First-principles data

Within LDA, Ag₂In₂Si (Cm, monoclinic) is found to have an average volume per atom of 19.2 Å³/atom.

CuNi₃Sn₂Bi (Cm, monoclinic) (+2% uniaxial strain along [001]) was studied in PBEsol, where its average volume per atom equals 16.9 Å³/atom.

Cs₂SrV₄O₁₂ (P4/mmm, tetragonal) (-1.5% uniaxial strain along [001]) was studied in PBEsol, where its average volume per atom equals 18.2 Å³/atom. In the lab, unstrained Cs2SrV4O12 (P4/mmm) shows a volume of 18.41 Å³/atom (diffraction).

bismuth tantalate (I4₁/amd, tetragonal) (-1% uniaxial strain along [001]) was studied in PET-OMAD-S+D3(BJ) (machine-learned potential), where its average volume per atom equals 15.3 Å³/atom. In experiments on unstrained BiTaO4 (Pnna), the volume is 13.72 Å³/atom (diffraction).

Within MACE-MPA-0+D3(BJ) (machine-learned potential), AgZn₂InSe₄ (I-42m, tetragonal) (at 0.5 GPa) is found to have an average volume per atom of 24.9 Å³/atom.

Within MEAM (force field), rock-salt niobium carbide (-0.8% biaxial strain in the (001) plane) is found to have an average volume per atom of 11.7 Å³/atom. In experiments on unstrained NbC (Fm-3m), the volume is 11.16 Å³/atom (diffraction).

Mn3Ir (P63/mmc) was studied in PET-OMAD-S (machine-learned potential), where its average volume per atom equals 11.2 Å³/atom.

Within PET-OMat-S (machine-learned potential), Mo2N (I41/amd) (-1% biaxial strain in the (110) plane) is found to have an average volume per atom of 11.9 Å³/atom. When unstrained Mo2N (I41/amd) is measured, the volume is 11.76 Å³/atom (diffraction).

Within PBEsol, Zr₂NbC (P6₃/mmc, hexagonal) is found to have an average volume per atom of 16.9 Å³/atom.

Sc8InGaAl2N12 (P-1) (-1.5% biaxial strain in the (001) plane) was studied in PET-OMat-S (machine-learned potential), where its average volume per atom equals 10.8 Å³/atom.

Sr₂Hf₂O₅Te (I422, tetragonal) was studied in PET-MAD-S 1.6 (machine-learned potential), where its average volume per atom equals 16.5 Å³/atom.

Within PET-OMAD-S (machine-learned potential), Al₃P₂As (P3m1, trigonal) (+0.75% uniaxial strain along [1-100]) is found to have an average volume per atom of 21.3 Å³/atom.

Within RPBE, Cd₂SeTe (P3m1, trigonal) is found to have an average volume per atom of 34.1 Å³/atom.

Ge2V2Te5 (P-3m1) (P-3m1 order with 43% unlike pairs) was studied in rVV10, where its average volume per atom equals 27.5 Å³/atom.

Within PBEsol, orthorhombic MgGeN2 (Pna21) (-1.5% biaxial strain in the (001) plane) is found to have an average volume per atom of 11.5 Å³/atom.

TaNb₂C₃ (P-3m1, trigonal) was studied in PBEsol, where its average volume per atom equals 11.0 Å³/atom.

Mo₃Fe₃Ga₂ (R-3m, rhombohedral) was studied in MACE-MPA-0 (machine-learned potential), where its average volume per atom equals 13.6 Å³/atom.

Within PBEsol, rock-salt vanadium carbide is found to have an average volume per atom of 8.8 Å³/atom. As measured, it has a volume of 9.14 Å³/atom (diffraction).

Within PBE, PbSi3C2Ge2 (P3m1) is found to have an average volume per atom of 16.7 Å³/atom.

zinc-blende GaAs (F-43m) was studied in WC, where its average volume per atom equals 23.3 Å³/atom. Experiment gives GaAs (F-43m) a volume of 22.59 Å³/atom (diffraction).

Within rev-vdW-DF2, NbNBr (Pmn2₁, orthorhombic) is found to have an average volume per atom of 21.4 Å³/atom.

Sc₂InAlN₄ (Cmmm, orthorhombic) (+1% uniaxial strain along [100]) was studied in PBE, where its average volume per atom equals 11.2 Å³/atom.

Within PBE, silica (P3₁21, trigonal) (at 5 GPa) is found to have an average volume per atom of 11.9 Å³/atom. In the lab, SiO2 (P3121) at ambient pressure shows a volume of 12.62 Å³/atom (diffraction).

HfZrC₂ (R-3m, rhombohedral) (-3.6% uniaxial strain along [1-100]) was studied in PBE, where its average volume per atom equals 12.5 Å³/atom.